Q: What does MEAM (force field) give for MnFeNi (110) (space group No. 107) (5.2 Å film)?
A: The surface energy is 1.96 J/m².

Q: What does PBEsol give for ordered Hf0.5Zr0.5O2 (001) (space group No. 4) (10.4 Å film)?
A: The ionization potential is 4.56 eV.

Q: What does PBE+D3(BJ) give for vanadium at the Ta position in TaWSSe3 (space group No. 156) (1 in 4)?
A: The lattice constant a is 3.307 Å, the lattice constant c is 12.48 Å, the mean distance from the doped site to its 6 nearest neighbours is 2.460 Å and the change in volume per atom is -1.176 %.

Q: What does rVV10 give for Br at the Te position (site 2 of 4) in ordered Sn0.5Ge0.5Bi2Te4 (space group No. 2) (1 in 16)?
A: The substitution energy is -0.49 eV.

Task: estimate the HSE06 result for a nanosheet of GeSb2Se2Te2 (space group No. 160) (2 layers) (remark: doubtful: the step to a band edge, which was taken from another method's bands, may not hold here).
Answer: work function 6.27 eV

Task: estimate the PBEsol result for ordered AlP0.2As0.6Sb0.2 (010) (space group No. 44) (4.1 Å film).
Answer: ionization potential 4.98 eV

Task: estimate the r²SCAN result for ThGeTe (100) (space group No. 139) (4.2 Å film) (remark: doubtful: the cells may differ in a second way, such as a distortion that only some of them made, so their differences needn't come from the stated change).
Answer: surface energy 0.83 J/m²

Q: What does PBEsol give for Hf at the Nb position in niobium monoarsenide (space group No. 109) (1 in 18)?
A: The lattice constant a is 3.442 Å, the lattice constant c is 11.66 Å, the mean distance from the doped site to its 6 nearest neighbours is 2.644 Å and the change in volume per atom is 0.644 %.

Q: What does r2SCAN+rVV10 give for the (100) surface of SrIn2Al2 (space group Imm2) (9.4 Å film)?
A: The density of states within about 0.2 eV of the Fermi level is 0.453 states/eV per atom.

Q: What does PBEsol give for Li2VMoO4 (space group No. 12)?
A: The energy of formation is -2.11 eV per atom.

Q: What does r2SCAN+D4+SOC give for a (11-20)-oriented film of zinc monoselenide (about 8 Å thick)?
A: The computed smallest direct gap is 2.489 eV.

Q: What does PBEsol give for ordered Na0.5Li0.5Ta0.5Nb0.5O3 (space group No. 146)?
A: The volume is 11.3 Å³ per atom.

Q: What does PBE0@PBE give for GaAlO3 (11-20) (space group No. 148) (7.4 Å film)?
A: The computed smallest direct gap is 4.688 eV.
Experimentally, GaAlO3 (alloy, R-3c) has a band gap of 6.45 eV (film, XPS energy-loss onset).

Task: estimate the PBE result for SbVSe4 (110) (space group No. 74) (10.3 Å film) (remark: doubtful).
Answer: density of states within about 0.2 eV of the Fermi level 0.326 states/eV per atom

Task: estimate the PBEsol result for a neutral As-on-Sb antisite (site 1 of 2) in In3AsSb2 (space group No. 156) (24-atom cell, from the pure elements).
Answer: defect formation energy -0.20 eV

Q: What does rVV10 give for cobalt monoboride (100) (space group No. 62) (12.7 Å film)?
A: The work function is 4.65 eV.

Task: estimate the HSE06 result for a nanosheet of VCrP2Se8 (space group No. 5) (1 layer).
Answer: largest spin moment on one atom 3.228 μB

Task: estimate the PBEsol result for In3Al3As5P (space group No. 8).
Answer: hole mass (harmonic mean over directions) 0.159 m_e and energy of mixing from InAlAs2 and InAlP2 in the Cm structure 2.576 meV/atom

Q: What does GFN1-xTB (tight binding) give for ordered Ga0.6Al0.4P0.2As0.8 (space group No. 160)?
A: The bulk modulus is 62 GPa.

Q: What does PBEsol give for a nanosheet of ordered In0.5Ga0.5Se0.5Te0.5 (remark: doubtful)?
A: The ionization potential is 4.90 eV.

Task: estimate the r2SCAN+rVV10 result for a nanosheet of tungsten(IV) telluride (space group No. 31) (1 layer).
Answer: density of states within about 0.2 eV of the Fermi level 0.132 states/eV per atom

Q: What does PET-OMAD-S (machine-learned potential) give for ordered Mg0.375Hg0.125Zn0.5S (space group No. 160)?
A: The elastic constant C44 is 18.90 GPa, the highest zone-centre vibration of the computed cell is 365.7 cm⁻¹, the energy of mixing from HgZnS2 and MgZnS2 in the R3m structure is -0.607 meV/atom, the Poisson's ratio (Hill average) is 0.341, the longitudinal speed of sound in a polycrystal is 4.957 km/s and the transverse speed of sound in a polycrystal is 2.436 km/s.

Task: estimate the PW91 result for the (010) surface of Ru2PAs (space group Pmn21) (11.2 Å film) (remark: doubtful: it includes the strain energy of another functional's geometry).
Answer: surface energy 1.69 J/m²

Q: What does LDA give for hafnium oxysulfide (001) (space group No. 198) (11.3 Å film)?
A: The electron affinity is 3.19 eV.